Compound; Space group; Case; experimental value; Method; Remark; Result
AgLaSSe; R-3m; -; -; PBEsol; -; formation energy per atom -1.36 eV/atom
CsNaPdH2; I4mm; +1.5% biaxial strain in the (001) plane; -; r2SCAN; -; calculated energy gap 0.65 eV
Pt₂S₆V; C2/m; on the lattice of SnPt2S6; -; HSE06+D3(BJ); -; "density of states within about 0.2 eV of the Fermi energy 0.103 states/eV per atom; spin polarization P close to the Fermi level 40.99 %; max. atomic spin moment ms 1.225 μ_B"
Ni2In-type strontium fluoride; P6₃/mmc; -; SrF2 (Fm-3m): volume 15.54 Å³/atom (diffraction); PET-OMat-S (machine-learned potential); -; atomic volume 14.8 Å^3/atom
wurtzite cadmium selenide; -; +1% uniaxial strain along [1-100]; -; MACE-MPA-0+D3(BJ) (machine-learned potential); -; "strain energy 0.294 meV/atom; uniaxial normal stress (compression negative) 0.329 GPa"
Au₂BaP₄; Fddd; -; -; TM; doubtful: it includes the strain energy of another functional's geometry; formation energy per atom -0.43 eV/atom
HfNZr₂; C2; -; -; r2SCAN; -; "density of states within about 0.4 eV of the Fermi energy 0.568 states/eV per atom; highest zone-center phonon frequency of the computed cell 505.6 1/cm; mixing energy relative to Hf₃N and Zr₃N in the P6322 structure 1.598 meV/atom"
Ag₂Ba₂O₃; C2/m; -; -; r2SCAN; -; average nearest-neighbor distance around Ag (CN = 2) 2.030 Å